Computed values

r2SCAN gives Ge substituting for P (next to 1 B) in GaBPSb (Cm) (1 in 6) an a of 19.66 Å, a cell length b of 3.728 Å, a cell parameter along the c axis of 6.665 Å, a mean dopant–nearest-neighbour distance of 2.045 Å and a volume change per atom of 0.886 %. r2SCAN predicts that a substitutional arsenic impurity at the germanium site in Ba1 Ge2 Rh2 (I4/mmm) (10% As substitution) has an a of 4.162 Å, a cell parameter along the c axis of 12.42 Å, an average distance from the dopant site to its 4 nearest neighbors of 2.424 Å and a volume change per atom of 0.594 %. r2SCAN gives Al3 Ru6 Ta2 Ti1 (P-3m1) an a of 4.327 Å and a cell parameter along the c axis of 10.59 Å. r2SCAN predicts that Sr2Pt3AgSn4 (P-4m2) has an a of 4.671 Å and a cell parameter along the c axis of 10.80 Å. r2SCAN+rVV10 gives Mo2 S8 Ta1 W1 (Pm) an a of 5.576 Å, a cell length b of 3.221 Å and a cell parameter along the c axis of 12.34 Å. r2SCAN gives Mg2Pd3Bi (C2/m) an a of 7.944 Å, a cell length b of 4.609 Å, a cell parameter along the c axis of 5.721 Å, a ρ_calc of 9.145 g cm⁻³, a mean NN distance of 2.731 Å and a mean interatomic distance between bismuth and its 8 nearest neighbouring atoms of 2.868 Å. r2SCAN predicts that a substitutional cadmium impurity at the indium site in Au1 Bi1 In1 Ni3 (P3m1) (substitution level 1/6) has an a of 4.447 Å, a cell parameter along the c axis of 5.447 Å, an average distance from the dopant site to its 11 nearest neighbors of 2.845 Å and a volume change per atom of -0.100 %. r2SCAN gives a substitutional tin impurity at the indium site (site 4 of 6) in Al1 In6 Sb7 (Cm) (substitution level 1/18) an a of 7.982 Å, a cell length b of 4.612 Å, a cell parameter along the c axis of 26.46 Å, an average distance from the dopant site to its 4 nearest neighbors of 2.875 Å and a volume change per atom of 0.823 %. r2SCAN gives a substitutional cadmium impurity at the gallium site (next to 6 Ga, 1 Pd and 7 Ru) in Ga6 Pd1 Ru5 (C2/m) (substitution level 1/12) an a of 7.418 Å, a cell length b of 12.80 Å, a cell parameter along the c axis of 4.281 Å, an average distance from the dopant site to its 14 nearest neighbors of 2.827 Å and a volume change per atom of 1.850 %. r2SCAN+D3(BJ) gives a substitutional indium impurity at the tin site (site 5 of 5) in ordered SnS1.8Se0.2 (P3m1) (substitution level 1/15) an a of 3.674 Å, an average distance from the dopant site to its 6 nearest neighbors of 2.618 Å and a volume change per atom of -0.307 %. r2SCAN predicts that a substitutional molybdenum impurity at the titanium site in C49 titanium disilicide (Cmcm) (10% Mo substitution) has an a of 3.516 Å, a cell length b of 13.49 Å, a cell parameter along the c axis of 3.571 Å, an average distance from the dopant site to its 10 nearest neighbors of 2.665 Å and a volume change per atom of -0.363 %. PBEsol gives a substitutional zirconium impurity at the tantalum site (next to 12 Mn, 3 Ta and 1 Ti) in Mn8 Ta3 Ti1 (P3m1) (substitution level 1/9) an a of 4.740 Å, a cell parameter along the c axis of 7.796 Å, an average distance from the dopant site to its 16 nearest neighbors of 2.839 Å and a volume change per atom of 0.728 %. r2SCAN gives Ba1 Ga1 Ge1 H1 (P3m1) an a of 4.328 Å and a cell parameter along the c axis of 5.247 Å. When it is measured, a = 4.334, c = 5.189 Å (diffraction). r2SCAN+D3(BJ) gives Pb substituting for Bi in Pt2BiSe3 (R-3m) (1 in 4) an a of 7.426 Å, a cell parameter along the c axis of 17.18 Å, an average distance from the dopant site to its 3 nearest neighbors of 2.917 Å and a volume change per atom of -0.350 %. r2SCAN gives Ag substituting for Si in Mg2SiO4 (P-3m1) (1 in 4) an a of 5.968 Å, a cell parameter along the c axis of 4.894 Å, an average distance from the dopant site to its 4 nearest neighbors of 2.024 Å and a volume change per atom of 3.693 %. r2SCAN gives a substitutional carbon impurity at the nitrogen site (site 2 of 4) in N7 Sc6 Y1 (Immm) (14.3% C substitution) an a of 3.225 Å, a cell length b of 4.556 Å, a cell parameter along the c axis of 22.91 Å, an average distance from the dopant site to its 6 nearest neighbors of 2.368 Å and a volume change per atom of 1.308 %. r2SCAN gives a substitutional calcium impurity at the yttrium site in YSi2 (yttrium disilicide) (P6/mmm) (substitution level 1/8) an a of 4.075 Å, a cell parameter along the c axis of 4.013 Å, an average distance from the dopant site to its 12 nearest neighbors of 3.105 Å and a volume change per atom of 0.520 %. HSE06 gives a substitutional germanium impurity at the silicon site (site 1 of 5) in C8 Si5 Ti3 (R3m) (5% Ge substitution) an a of 3.153 Å, a cell parameter along the c axis of 63.06 Å, an average distance from the dopant site to its 4 nearest neighbors of 1.975 Å and a volume change per atom of 0.441 %. r2SCAN gives Ca2 H6 Li1 Tc1 (Fm-3m) an a of 7.299 Å. rVV10 predicts that a substitutional molybdenum impurity at the chromium site in Cr1 S6 V2 (P-1) (substitution level 1/4) has an a of 3.265 Å, a cell length b of 7.028 Å, a cell parameter along the c axis of 7.785 Å, an average distance from the dopant site to its 6 nearest neighbors of 2.461 Å and a volume change per atom of 1.722 %. r2SCAN gives Ga substituting for Si in K2SiAs2 (Ibam) (1 in 10) an a of 7.022 Å, a cell length b of 13.33 Å, a cell parameter along the c axis of 6.366 Å, an average distance from the dopant site to its 4 nearest neighbors of 2.495 Å and a volume change per atom of 0.537 %. r2SCAN gives a substitutional arsenic impurity at the phosphorus site (site 6 of 6) in Ga2 In1 P3 (Pm) (substitution level 1/12) an a of 6.899 Å, a cell length b of 3.964 Å, a cell parameter along the c axis of 9.744 Å, an average distance from the dopant site to its 4 nearest neighbors of 2.503 Å and a volume change per atom of 0.915 %. r2SCAN gives a substitutional platinum impurity at the iron site (next to 8 Fe) in Al1 Fe5 (C2/m) (substitution level 1/20) an a of 4.029 Å, a cell length b of 12.08 Å, a cell parameter along the c axis of 3.021 Å, an average distance from the dopant site to its 8 nearest neighbors of 2.587 Å and a volume change per atom of 1.983 %. PBEsol gives ordered In0.5Al0.5Se (P-1) an a of 6.141 Å, a cell length b of 6.292 Å, a cell parameter along the c axis of 6.854 Å, a ρ_calc of 4.814 g cm⁻³, a mean NN distance of 2.562 Å and a min. internuclear distance of 2.404 Å. r2SCAN predicts that V6WGe (Amm2) has an a of 4.256 Å, a cell length b of 6.013 Å and a cell parameter along the c axis of 8.510 Å. r2SCAN+D3(BJ) gives AuI (Cmcm) an a of 6.764 Å, a cell length b of 7.068 Å and a cell parameter along the c axis of 5.677 Å. r2SCAN gives ordered In0.5Ga0.5As0.75Sb0.25 (Pmm2) an a of 4.242 Å, a cell length b of 8.456 Å and a cell parameter along the c axis of 6.028 Å. r2SCAN gives Mo2 N3 Zr1 (P6_3/mcm) an a of 5.070 Å and a cell parameter along the c axis of 5.764 Å. PBEsol predicts that a substitutional iron impurity at the chromium site in Al2 Cr1 Cu1 (P4/mmm) (substitution level 1/8) has an a of 3.918 Å, a cell parameter along the c axis of 3.329 Å, an average distance from the dopant site to its 12 nearest neighbors of 2.626 Å and a volume change per atom of -0.264 %. r2SCAN predicts that a substitutional germanium impurity at the arsenic site (site 2 of 5) in Al4 As5 Ga2 Sb1 (Cm) (substitution level 1/15) has an a of 13.56 Å, a cell length b of 4.037 Å, a cell parameter along the c axis of 11.59 Å, an average distance from the dopant site to its 4 nearest neighbors of 2.423 Å and a volume change per atom of 0.074 %. PBEsol gives Ge1 Sm1 Ti1 (I4/mmm) an a of 4.015 Å, a cell parameter along the c axis of 15.92 Å, a ρ_calc of 7.011 g cm⁻³, a mean NN distance of 2.811 Å and a min. internuclear distance of 2.708 Å. In the lab, it shows a = 4.079, c = 15.502 Å (diffraction). r2SCAN gives a substitutional gold impurity at the iridium site in Ir2 Nb1 Ti1 Y1 (I-4m2) (substitution level 1/10) an a of 4.359 Å, a cell parameter along the c axis of 10.54 Å, an average distance from the dopant site to its 5 nearest neighbors of 2.653 Å and a volume change per atom of 0.926 %.